Computed values

Ti2W3Ni (No. 5) was studied in r2SCAN, where its volume equals 15 Å³/atom.

MgHg2Te3 (No. 9) was studied in HSE06, where its volume equals 35 Å³/atom.

Within SevenNet-0 (machine-learned potential), Rb2MnFeC6N6 (No. 225) (lattice parameters set to Cs2MnFeC6N6 values) is found to have a shear modulus (Hill average) of 1.74 GPa, a Young's modulus (Hill average) of 5.18 GPa, an elastic constant C11 of 72.15 GPa, an elastic constant C12 of 71.72 GPa, an elastic constant C44 of 4.83 GPa and a Poisson's ratio (Hill average) of 0.488.

Within r2SCAN+D3(BJ)-ATM, CaSiSe3 (No. 221) is found to have a density of states within about 0.2 eV of the Fermi level of 0.411 states/eV per atom.

Within MS2, Mg2SiO4 (dimagnesium silicate) (No. 164) (-1.6% (0001) biaxial strain) is found to have a hole mass (harmonic mean over directions) of 3.400 m_e, an energy relative to the unstrained cell of 4.613 meV/atom and a mean in-plane stress, positive in tension of -4.233 GPa.

Within PET-OMat-S (machine-learned potential), Sc4AgNi2Cd (No. 166) (lattice parameters set to Sc4AgNi2Zn values) is found to have an elastic constant C44 of 21.71 GPa, a Poisson's ratio (Hill average) of 0.388, a longitudinal speed of sound in a polycrystal of 4.755 km/s, a transverse speed of sound in a polycrystal of 2.032 km/s and an elastic Debye temperature of 262.6 K.

Within HSE06+D3(BJ), C8H8BrNSe2 (P21) (remark: doubtful) is found to have a hole mass (harmonic mean over directions) of 3.769 m_e.

Within HSE06, Ag2SiSeTe2 (No. 36) (+0.8% (100) biaxial strain) is found to have a calculated band gap of 1.0 eV.

half-Heusler MgPtSn was studied in rVV10, where its formation energy equals -0.7 eV/atom.

C6H14CuN4O12 (No. 2) was studied in HSE06+D3(BJ), where its calculated band gap equals 4.3 eV.

Ta3Ni (No. 223) (lattice parameters set to Ta3Ru values) was studied in OFR2, where its calculated band gap equals 0.0 eV.

Ge3AsO4F3 (No. 146) (at p = 2 GPa) was studied in HSE06, where its calculated band gap equals 5.0 eV.

Within PBEsol, UPt (No. 63) (+1.2% (001) biaxial strain) (remark: doubtful: a label or description may not fit the structure that was computed; without LO-TO splitting) is found to have a highest zone-center phonon of 154 cm-1.

Within GAM, Pd2SSe (No. 115) is found to have a formation energy of -0.2 eV/atom.

Fe5In (No. 65) was studied in r2SCAN (remark: doubtful: the average over energy may be far from the value at the Fermi level itself, and can even change the other way), where its density of states within about 0.2 eV of the Fermi level equals 0.533 states/eV per atom.

C6Cl2N2S4 (P21/c) was studied in HSE06+D3, where its shortest distance from Cl to its first shell of neighbours equals 1.702 Å and its longest distance from Cl to its first shell of neighbours equals 1.702 Å.

Within rVV10, C4H12Cl2PtS2 (No. 14) (at p = 1.5 GPa) (remark: doubtful) is found to have an electron effective mass of 1.38 m_e.

Within LDA, InYAl2N4 (No. 156) (+3% (0001) biaxial strain) is found to have a calculated smallest direct gap of 1.337 eV.

Within rVV10, Sn3Ge3Cl16 (P1) (+3% uniaxial strain along [100]) is found to have a calculated smallest direct gap of 1.300 eV.

Within r2SCAN+D3(BJ), AgGaSe2 (silver selenogallate) (No. 72) is found to have a volume of 23 Å³/atom. As measured, AgGaSe2 (I-42d) has a volume of 24.42 Å³/atom (diffraction).

Within r2SCAN, MnRu3Ga4 (P4/mmm) is found to have a density of states within about 0.2 eV of the Fermi level of 0.619 states/eV per atom, a spin polarisation near the Fermi level of 1.00 % and a largest spin moment on one atom of 3.047 μB.

Within TPSS, calcite-type indium(III) borate (No. 167) is found to have a calculated band gap of 3.0 eV. Experimentally, it has a band gap of 5.4 eV (powder).

Within PBEsol, InCuSe (R-3m) is found to have a formation energy of 0.1 eV/atom.

BaCu2GeS4 (No. 121) was studied in PBEsol, where its onset of strong absorption (10 per μm) equals 1.850 eV, its reflectance at 589 nm equals 32.38 %, its refractive index at 589 nm equals 3.385 and its extinction coefficient at 193 nm equals 1.898.

Cs5KSb2 (No. 187) was studied in SevenNet-0 (machine-learned potential), where its formation energy equals -0.4 eV/atom.

Within MS-B86bl, RhIn3 (P42/mnm) is found to have a density of states within about 0.4 eV of the Fermi level of 0.311 states/eV per atom.

Hf6AlGaN2 (No. 38) was studied in r2SCAN, where its lattice constant a equals 8.754 Å, its lattice constant b equals 3.316 Å, its lattice constant c equals 11.29 Å, its density equals 12.12 g/cm³, its mean distance to the nearest neighbour equals 2.351 Å and its shortest distance from Hf to its first shell of neighbours equals 2.233 Å.

C4H7BrINTe2 (No. 9) (at p = 3 GPa) was studied in r2SCAN, where its electron effective mass equals 1.72 m_e.

Within PBEsol+D3(BJ), KMgBiI6 (No. 149) is found to have a calculated smallest direct gap of 2.846 eV.

D1a WNi4 was studied in PBEsol+DMFT, where its largest lasting moment of a d shell in the paramagnet equals 0.091 μB, its largest instantaneous moment of a d shell equals 1.042 μB and its mass enhancement of the quasiparticles equals 1.372.

HfMoWN3 (No. 44) (at p = 5 GPa) was studied in HSEsol, where its density of states within about 0.2 eV of the Fermi level equals 0.367 states/eV per atom.

Nb2VW (No. 123) was studied in WC, where its calculated band gap equals 0.0 eV.